Formula, Space group, Theory, Volume [Å³/atom], expt.
BiScO3, R3c, r2SCAN meta-GGA, 14, BiScO3 (C2): volume = 13.73 Å³/atom (diffraction)
La6IrO12, R-3, r2SCAN meta-GGA, 16, -
CuAlGeSe4, I-4, r2SCAN meta-GGA, 23, -
HgZnSe2, I-42d, r2SCAN+rVV10, 25, -